Within PBEsol, trigonal ordered Si0.5Ge0.5 (P3m1, #156) (under biaxial strain of +1.5% in the (0001) plane) is found to have an out-of-plane strain ε⊥ for the (0001) orientation of -0.606 %.
orthorhombic Li-In-Sn-Pb compound Li2In3Sn2Pb (Pmmm, #47) (+1.5% (001) biaxial strain, out-of-plane dimension fixed) was studied in PET-MAD-S 1.6 (machine-learned potential), where its E_strain equals 3.083 meV per atom and its average in-plane normal stress (+ tensile, − compressive) equals 1.311 GPa.
Within PBE, rhombohedral Cs2Fe3ZrF12 (cesium iron zirconium fluoride) (R-3m, #166) (remark: doubtful) is found to have a maximum local spin moment of 3.561 μB.
AlPSe4 (I222) was studied in r2SCAN+D3(BJ), where its density equals 3.709 g/cm³, its mean nearest-neighbour (NN) spacing equals 2.246 Å, its lattice parameter a equals 5.951 Å, its lattice parameter b equals 5.977 Å, its lattice parameter c equals 9.411 Å and its average distance from the Se site to its 2 nearest neighbors equals 2.304 Å.
trigonal zinc silicon nitride (ZnSiN2) (P3m1, #156) was studied in SevenNet-l3i5 (machine-learned potential), where its shear modulus (VRH average) equals 79.76 GPa, its Young's modulus (Voigt–Reuss–Hill average) equals 208.5 GPa, its elastic stiffness constant C11 equals 295.8 GPa, its elastic stiffness constant C12 equals 141.2 GPa, its elastic stiffness constant C13 equals 101.0 GPa and its elastic stiffness constant C33 equals 341.8 GPa.
Within PBE, trigonal ordered Hg0.5Zn0.5S (P3m1, #156) (uniaxial strain ε = +1% along [11-20]) is found to have an average volume per atom of 23.5 A^3/atom.
trigonal ordered Ga0.5Al0.5N (P3m1, #156) was studied in PBE, where its calculated Eg^dir equals 2.579 eV.
Li7NbO6 (R3) (+2% biaxial strain in the (0001) plane, other dimensions held) was studied in PBEsol (remark: doubtful), where its electron effective mass equals 2.54 m_0.
Within LDA, orthorhombic K3RbSeTe4 (Imm2, #44) (remark: doubtful) is found to have a mh* (harmonic average over directions) of 4.169 m_0.
Experimentally, unstrained InTe (I4/mcm) has a density of 6.29 g/cm³ (298 K). Within PBE+D3(BJ), hexagonal indium monotelluride (InTe) (P6_3/mmc, #194) (under biaxial strain of -1.2% in the (0001) plane) is found to have a lattice parameter a of 4.258 Å, a lattice parameter c of 17.67 Å, a density of 5.804 g/cm³, a mean nearest-neighbour (NN) spacing of 2.815 Å, a smallest first-neighbour distance of indium of 2.782 Å and a first-shell In bond distance (max.) of 2.847 Å.
tetragonal Nb2HfCN2 (I4/mmm, #139) was studied in SCAN, where its calculated energy band gap equals 0.00 eV.
Within BLYP, trigonal Ta2Nb3VN6 (tantalum niobium vanadium nitride) (P3m1, #156) (P3m1 configuration, 0% heteroatomic pairs) (remark: doubtful: it includes the strain energy of another functional's geometry) is found to have an enthalpy of formation of -1.24 eV atom⁻¹.
SeS2 (C2) (-2% biaxial strain in the (010) plane) was studied in GW (G₀W₀@PBE), where its calculated Eg^dir equals 2.555 eV.
Within LDA, tetragonal AuLi2AsS4 (P-42m, #111) (remark: doubtful: the gap is so narrow that the bands may be inverted) is found to have a mh* (harmonic average over directions) of 0.607 m_0.
Within PET-OMAD-S (machine-learned potential), trigonal HfNbCN (P3m1, #156) is found to have an average volume per atom of 11.6 A^3/atom.
In experiments on SrIBr (Pnma) at ambient pressure, the optical gap is 5.7 eV (78 K). tetragonal strontium bromide iodide (SrIBr) (P4/nmm, #129) (under 1.5 GPa) was studied in HSE06+D3(BJ), where its calculated energy band gap equals 4.06 eV.
Within PBE, Ge2Sb2Se2Te3 (Cm) is found to have an enthalpy of formation of -0.11 eV atom⁻¹.
trigonal ordered W0.5Mo0.5N (P3m1, #156) (-4.5% (0001) biaxial strain, out-of-plane dimension fixed) was studied in PBE, where its DOS near EF (about ±0.2 eV) equals 0.329 states/eV per atom, its E_strain equals 124.5 meV per atom and its average in-plane normal stress (+ tensile, − compressive) equals -48.20 GPa.
Within PBE, cubic SrTiO3 (Pm-3m) (+2% biaxial strain in the (001) plane, other dimensions held) (remark: doubtful) is found to have a mh* (harmonic average over directions) of 1.228 m_0.
Experimentally, unstrained WO3 (γ, monoclinic I) has a band gap of 2.6 eV (298 K). Within HSE06@PBE, cubic tungsten(VI) oxide (under biaxial strain of +0.8% in the (111) plane) is found to have a calculated energy band gap of 2.15 eV.
Within PBE+D3(BJ), hexagonal Ge3As4 (P6_3/m, #176) (remark: doubtful: it includes the strain energy of another functional's geometry) is found to have an enthalpy of formation of 0.26 eV atom⁻¹.
Within PET-MAD-S 1.6 (machine-learned potential), hexagonal HfZr5N6 (hafnium zirconium nitride) (P-6m2, #187) is found to have an enthalpy of formation of -1.97 eV atom⁻¹.
Within PET-OMat-S (machine-learned potential), orthorhombic ordered FeS0.25Te0.75 (Pmm2, #25) (remark: doubtful: it relaxed to a cell whose proportions differ from the given one's by over 8%) is found to have an average volume per atom of 22.4 A^3/atom.
trigonal Ni-Cu-Al compound NiCuAl3 (P3m1, #156) (under 10 GPa) was studied in PET-OMat-S (machine-learned potential), where its average volume per atom equals 13.3 A^3/atom.
monoclinic Zr6HfGeO16 (C2, #5) was studied in PBEsol (remark: doubtful: it includes the strain energy of another functional's geometry), where its enthalpy of formation equals -3.38 eV atom⁻¹.
Within HSE06@PBE, monoclinic In3Ga3S2Se4 (Cm, #8) (uniaxial strain ε = -2% along [100]) is found to have a calculated energy band gap of 1.29 eV.
Within HSE06@PBE, rhombohedral RbGeI3 (R3m) is found to have a calculated Eg^dir of 1.237 eV.
Within PET-MAD-S 1.6 (machine-learned potential), HfTiN2 (Pmmn) (-3% biaxial strain in the (001) plane, other dimensions held) is found to have a lowest zone-center optical phonon frequency (negative if imaginary) of 118.7 1/cm.
Within PBE, rutile nickel(II) fluoride (P4_2/mnm, #136) (remark: not the ground state) is found to have a net magnetic moment μ of 0.67 Bohr magnetons per atom.
Within PET-OMAD-S (machine-learned potential), trigonal In2HfZrSi2 (indium hafnium zirconium silicide) (P-3m1, #164) (under 2 GPa) is found to have an average volume per atom of 18.5 A^3/atom.
L11 PtCu was studied in revPBE, where its DOS near EF (about ±0.2 eV) equals 0.431 states/eV per atom and its avg. Fermi velocity vF equals 7.340 10⁵ m/s.
Within PBEsol, trigonal B2NP (P3m1, #156) is found to have a shear modulus (VRH average) of 191.7 GPa, a Young's modulus (Voigt–Reuss–Hill average) of 445.0 GPa, an elastic stiffness constant C11 of 460.1 GPa, an elastic stiffness constant C12 of 83.75 GPa, an elastic stiffness constant C13 of 59.72 GPa and an elastic stiffness constant C33 of 658.0 GPa.